{"formula": "MgMn7S4Se4", "sg": "P3m1, no. 156", "case": "in the MgZn7S4Se4 lattice", "xc": "GGA-PBEsol", "average DOS within approximately ±0.4 eV of the Fermi level [states/eV per atom]": 0.604, "spin polarisation near the Fermi level [%]": -45.14, "max. atomic spin moment ms [Bohr magnetons]": 3.948}
{"formula": "CdV2O4", "sg": "Cmcm, no. 63", "lab value": "CdV2O4 (I41/amd): ordered moment 1.19 μB (powder, for V)", "xc": "optPBE-vdW", "remark": "not the ground state", "average DOS within approximately ±0.4 eV of the Fermi level [states/eV per atom]": 0.471, "spin polarisation near the Fermi level [%]": 22.99, "max. atomic spin moment ms [Bohr magnetons]": 0.483}
{"formula": "MnNi2Zn", "sg": "R-3m, no. 166", "case": "in the MnIr2Zn lattice", "xc": "GGA-PBEsol", "average DOS within approximately ±0.4 eV of the Fermi level [states/eV per atom]": 0.702, "max. atomic spin moment ms [Bohr magnetons]": 3.604}
{"formula": "Al2IrCrO8", "sg": "Cmmm, no. 65", "xc": "MS-B86bl", "average DOS within approximately ±0.4 eV of the Fermi level [states/eV per atom]": 0.375, "spin polarisation near the Fermi level [%]": 21.04, "max. atomic spin moment ms [Bohr magnetons]": 1.904}
{"formula": "Nb3VSe10", "sg": "Pm, no. 6", "case": "-1% (001) biaxial strain", "xc": "DFT-LDA", "average DOS within approximately ±0.4 eV of the Fermi level [states/eV per atom]": 0.241}
{"formula": "CdMnSi", "sg": "P4/nmm, no. 129", "xc": "HSEsol", "average DOS within approximately ±0.4 eV of the Fermi level [states/eV per atom]": 0.277, "max. atomic spin moment ms [Bohr magnetons]": 4.110}
{"formula": "TiNbAl6", "sg": "Cmme, no. 67", "case": "under 4 GPa", "xc": "LDA (VWN)", "average DOS within approximately ±0.4 eV of the Fermi level [states/eV per atom]": 0.309}
{"formula": "Y4RuNi3", "sg": "I4/mmm, no. 139", "case": "ordered I4/mmm structure with 50% unlike-atom pairs", "xc": "GGA-PBEsol", "average DOS within approximately ±0.4 eV of the Fermi level [states/eV per atom]": 0.607, "G_VRH [GPa]": 39.22, "VRH-averaged elastic modulus E [GPa]": 104.2, "highest Γ-point phonon frequency of the simulation cell [cm-1]": 205.9, "energy difference ΔE with respect to the P4/mmm ordered configuration [meV atom⁻¹]": 8.509, "isotropic Poisson ratio (VRH)": 0.328}
{"formula": "Fe9Al8In4", "sg": "P1, no. 1", "case": "+2.25% (100) biaxial strain, out-of-plane dimension fixed", "xc": "HSE", "average DOS within approximately ±0.4 eV of the Fermi level [states/eV per atom]": 0.231, "spin polarisation near the Fermi level [%]": -15.99, "max. atomic spin moment ms [Bohr magnetons]": 2.834}
{"formula": "Mg2NbO3", "sg": "C2/m, no. 12", "xc": "r²SCAN", "remark": "doubtful: a missing or small moment may come from starting with too little spin, or none", "average DOS within approximately ±0.4 eV of the Fermi level [states/eV per atom]": 0.324}
{"formula": "In2SnS", "sg": "P1, no. 1", "xc": "BEEF-vdW", "average DOS within approximately ±0.4 eV of the Fermi level [states/eV per atom]": 0.251}
{"formula": "V2RhAuNi8", "sg": "P-4m2", "xc": "GGA-PBEsol", "average DOS within approximately ±0.4 eV of the Fermi level [states/eV per atom]": 1.087}
{"formula": "Ti2V2Si4As3P", "sg": "I4mm, no. 107", "xc": "r²SCAN+SOC", "average DOS within approximately ±0.4 eV of the Fermi level [states/eV per atom]": 0.339}
{"formula": "MnCu14Sn", "sg": "P4/mmm", "case": "on the lattice of MnNi14Sn", "xc": "r²SCAN", "average DOS within approximately ±0.4 eV of the Fermi level [states/eV per atom]": 0.298, "spin polarisation near the Fermi level [%]": -10.36, "max. atomic spin moment ms [Bohr magnetons]": 3.950}
{"formula": "MnCo2Al2Ga2", "sg": "F222, no. 22", "xc": "GGA-PBEsol", "average DOS within approximately ±0.4 eV of the Fermi level [states/eV per atom]": 0.642, "spin polarisation near the Fermi level [%]": -28.80, "max. atomic spin moment ms [Bohr magnetons]": 1.661, "energy difference ΔE with respect to the P4mm ordered configuration [meV atom⁻¹]": -0.623}
{"formula": "Ta4Nb7", "sg": "P-1", "case": "-0.5% biaxial strain in the (001) plane", "xc": "BEEF-vdW", "average DOS within approximately ±0.4 eV of the Fermi level [states/eV per atom]": 1.427}
{"formula": "C12H16Cl2AuN4O2", "sg": "P-1, no. 2", "case": "under 8 GPa", "xc": "r²SCAN+D3(BJ)", "remark": "doubtful: the average over energy may be far from the value at the Fermi level itself, and can even change the other way", "average DOS within approximately ±0.4 eV of the Fermi level [states/eV per atom]": 0.071}
{"formula": "4Hb-TaS2", "sg": "P6_3/mmc, no. 194", "case": "+3% uniaxial deformation along [1-100], cell otherwise fixed", "xc": "r²SCAN+rVV10", "average DOS within approximately ±0.4 eV of the Fermi level [states/eV per atom]": 0.525}
{"formula": "ZnHg3P8", "sg": "C2/m", "case": "+0.75% biaxial strain in the (100) plane", "xc": "DFT-LDA", "remark": "doubtful: a label or description may not fit the structure that was computed", "average DOS within approximately ±0.4 eV of the Fermi level [states/eV per atom]": 0.189}
{"formula": "C2H4Sb4", "sg": "P2_1/c, no. 14", "case": "-1% (010) biaxial strain", "xc": "rVV10", "average DOS within approximately ±0.4 eV of the Fermi level [states/eV per atom]": 0.171, "energy difference ΔE with respect to the unstrained lattice [meV atom⁻¹]": 0.586, "average in-plane normal stress (+ tensile, − compressive) [GPa]": -0.526}
{"formula": "Co4SiGe", "sg": "Pmc2_1, no. 26", "xc": "r²SCAN", "average DOS within approximately ±0.4 eV of the Fermi level [states/eV per atom]": 0.706, "spin polarisation near the Fermi level [%]": -38.93, "max. atomic spin moment ms [Bohr magnetons]": 1.096}
{"formula": "VPd4Au3", "sg": "Fmmm, no. 69", "case": "-3% (001) biaxial strain", "xc": "vdW-DF2", "average DOS within approximately ±0.4 eV of the Fermi level [states/eV per atom]": 0.788, "max. atomic spin moment ms [Bohr magnetons]": 1.418}
{"formula": "CrPt3", "sg": "I4/mmm, no. 139", "case": "(001)-layered antiferromagnetic order", "lab value": "CrPt3 (Pm-3m): ordered moment 2.22 μB (for Cr, 300 K, ordered alloy)", "xc": "r²SCAN", "average DOS within approximately ±0.4 eV of the Fermi level [states/eV per atom]": 0.926, "max. atomic spin moment ms [Bohr magnetons]": 3.189}
{"formula": "Ca8Pd5AuZn2", "sg": "Fmm2, no. 42", "case": "ordered Fmm2 structure with 33% unlike-atom pairs", "xc": "r²SCAN+SOC", "average DOS within approximately ±0.4 eV of the Fermi level [states/eV per atom]": 0.422}